DFT results

GaAl3N4 [Amm2]
functional: PBEsol
remark: without LO-TO splitting
highest zone-center phonon frequency: 717 cm⁻¹

Sr2SBr2 [#166]
functional: optB86b-vdW
remark: without LO-TO splitting
highest zone-center phonon frequency: 230 cm⁻¹

Sr3S2Te [P-3m1]
functional: PBEsol+D3(BJ)
remark: without LO-TO splitting
highest zone-center phonon frequency: 254 cm⁻¹

pyrite-type SiN2, uniaxially strained by -2% along [111]
functional: N12
remark: without LO-TO splitting
highest zone-center phonon frequency: 1056 cm⁻¹

MgCdHg2Se4 [I-42m], -0.8% uniaxial strain along [100]
functional: PBEsol
remark: without LO-TO splitting
highest zone-center phonon frequency: 271 cm⁻¹

silver iron oxide [#122]
functional: r2SCAN
remark: without LO-TO splitting
highest zone-center phonon frequency: 679 cm⁻¹
expt.: AgFeO2 (3R delafossite, R-3m): highest zone-centre phonon 645 cm⁻¹ (single crystal, 300 K, Raman spectroscopy)

Ag2IrPd5 [#10]
functional: r2SCAN
remark: without LO-TO splitting
highest zone-center phonon frequency: 224 cm⁻¹

MoWS4 [#187]
functional: r²SCAN+D3(BJ)
remark: without LO-TO splitting
highest zone-center phonon frequency: 474 cm⁻¹

NiIrZrCd [#216]
functional: r2SCAN
remark: without LO-TO splitting
highest zone-center phonon frequency: 193 cm⁻¹

In2Ga2As3Sb [P3m1], at 1.5 GPa
functional: SevenNet-0 (machine-learned potential)
remark: without LO-TO splitting
highest zone-center phonon frequency: 223 cm⁻¹

NiAlF6 [C2/m]
functional: rVV10
remark: without LO-TO splitting
highest zone-center phonon frequency: 640 cm⁻¹

Sb4S5 [#4], pressure: 2 GPa
functional: r²SCAN+D3(BJ)
remark: without LO-TO splitting
highest zone-center phonon frequency: 361 cm⁻¹